Computed values

MgCd₂S₃(110) surface in Cmc2₁ | r2SCAN | specific surface energy 0.49 J/m²
Tl2BiInS4 in R-3m | r2SCAN | V/N 25.8 Å^3/atom
MnTiO4 in Cmmm, (010) surface | r2SCAN+U | specific surface energy 0.99 J/m²
ScTaIr₂Sb₂ in I4̄2d | r2SCAN | incompressibility 165 GPa
PmPd₆H in R3̄ | r2SCAN | density 10.93 g/cm³ | energy above the lowest-energy combination of other phases 34 meV atom⁻¹ | N(EF) 0.30 per eV per atom
Ba₄Zn₄Sn₁₈Ge in I4̄3m, temperature: 300 | Boltzmann equation in r2SCAN | average phonon linewidth-to-frequency ratio at 300 K from the Boltzmann transport equation with r2SCAN 1.82 %
LuTiTaO6 in Pnc2 | HSE06 | calculated minimum direct band gap 5.27 eV | density 8.01 g/cm³ | energy above the lowest-energy combination of other phases 4 meV atom⁻¹
BaSr₂Hf₆N₉ in P3̄1m, wavelength: 633, thickness: 10 | PBEsol, for the best-conducting or the mean polarisation | energy of the first plasmon for the polarisation of highest conductivity or averaged over polarisations 1.71 eV
scheelite-type hafnium(IV) silicate in I4₁/a | r2SCAN with the gap of HSE06, with independent particles | maximum principal long-wavelength index of refraction 1.94 | effective single-oscillator energy 12.2 eV
AlO(OH) in Cmc21 | r2SCAN (remark: without LO-TO splitting) | highest-frequency Γ mode without LO–TO splitting 3370 1/cm [observed: highest zone-centre phonon 3290 cm⁻¹ (boehmite, orthorhombic, powder, 300 K, FTIR)]
zincblende cadmium(II) telluride in F4̄3m | full matrix elements in PBEsol, on HSE06's bands | hole mobility calculated with full matrix elements 110 cm²/(V s)
LiMgGa10O16 in C2221 | PBEsol | shear modulus 78 GPa | elastic modulus (E) 206 GPa
Fe4B6O13 in I-42m | r2SCAN+U | density 3.85 g/cm³ | energy above the lowest-energy combination of other phases -18 meV atom⁻¹
CrTi2VO5N in P1 | r2SCAN | V/N 10.1 Å^3/atom
NaLi₃Be₂F₈ in Pmma | r2SCAN | energy above the lowest-energy combination of other phases 29 meV atom⁻¹
rhombohedral BiAlO₃ in R3c | r2SCAN | maximum electromechanical coupling coefficient k_t² 35.6 % | highest longitudinal piezoelectric charge constant 70.5 pC/N | highest longitudinal piezoelectric stress constant 5.97 C/m² | highest e31,f of a substrate-clamped film 6.44 C/m² | maximum longitudinal piezoelectric voltage coefficient 85.1 mV m/N | maximum energy harvesting figure of merit e31,f²/ε 45.5 GPa
ZrN (zirconium(III) nitride) in P6₃/mmc | r2SCAN | density 7.25 g/cm³ | atomisation energy per atom 7.13 eV atom⁻¹ | N(EF) 0.252 per eV per atom [observed: ZrN (Fm-3m): density 7.1 g/cm³ (listed as bulk density), cohesive energy 335 kcal/mol]
zincblende cadmium(II) selenide in F4̄3m | HSE06 | calculated minimum direct band gap 1.47 eV | density 5.48 g/cm³ | energy above the lowest-energy combination of other phases -432 meV atom⁻¹ [observed: band gap 1.7 eV (zincblende, 300 K), density 5.674 g/cm³ (sphalerite)]
MgAlSiP3 in Cm | r2SCAN | formation enthalpy -0.56 eV atom⁻¹
AcTaO₄ in I4₁/a, temperature: 600 | Boltzmann equation in r2SCAN | r2SCAN direction-averaged lattice thermal conductivity κL at 600 K 1.76 W/m·K | minimum over directions of the lattice thermal conductivity κl at 600 K from r2SCAN Boltzmann transport 1.66 W/m·K | lattice thermal conductivity anisotropy ratio κ_max/κ_min at 600 K (BTE, r2SCAN) 1.09 | average phonon linewidth-to-frequency ratio at 600 K from the Boltzmann transport equation with r2SCAN 5.30 % | fractional contribution of intermode tunnelling to κph at T = 600 K from the phonon Boltzmann equation in r2SCAN 25.00 %
trirutile cobalt(II) tantalate | r2SCAN+U | formation enthalpy -2.81 eV atom⁻¹
LaNb₃O₆ in P6₃22, temperature: 300 | r2SCAN | r2SCAN Boltzmann-transport lattice thermal conductivity κl along the best-conducting direction at 300 K 34.65 W/m·K | average lattice thermal conductivity κL at 300 K without isotope scattering (Boltzmann transport equation, r2SCAN) 26.38 W/m·K | r2SCAN BTE 4ph share of heat-carrying phonon scattering at T = 300 K 2.3 % | phonon MFP at 50% of cumulative κL at 300 K from the Boltzmann transport equation with r2SCAN 36.7 nm | lattice thermal conductivity along the a axis at 300 K from the Boltzmann transport equation with r2SCAN 34.65 W/m·K | κ_lat,b (300 K, BTE, r2SCAN) 34.65 W/m·K
PbPtSe₃ in Pnma | vdW-DF-cx | density 9.27 g/cm³ | energy above the lowest-energy combination of other phases 48 meV atom⁻¹ | N(EF) 0.05 per eV per atom
NiCu₁₁Al₈ in R3̄m | r2SCAN | total magnetic moment per atom 0.00 μ_B/atom
Al3VO7 in R3m, temperature: 300 | r2SCAN | lattice thermal conductivity κL in the c direction at 300 K from the phonon BTE with the r2SCAN functional 7.31 W/m·K
K₃NaZnP₁₄ in P1 | HSE06 | calculated minimum direct band gap 2.89 eV
MgTi₂O₄ in R3m | r2SCAN | volume increase of the magnetic state relative to the nonmagnetic state 0.89 % | ΣM 0.47 %
SrPtPH in P2₁3 | HSE06 | calculated electronic band gap 0.00 eV
Si₈H₃Br₃ in P6₃ | r2SCAN (remark: without LO-TO splitting) | highest-frequency Γ mode without LO–TO splitting 2244 1/cm
AlMoO₃ in Cm | HSE06 | formation enthalpy -2.36 eV atom⁻¹
Ti₄N₃ in C2/m | anisotropic Eliashberg theory in r2SCAN | anisotropic Eliashberg Tc (r2SCAN, with any spin-orbit correction) 0.9 K
CaFe₃Ti₄O₁₂ in Im3̄ | HSE06, on the structure from r2SCAN+U | electronic contribution to the dielectric constant 5.78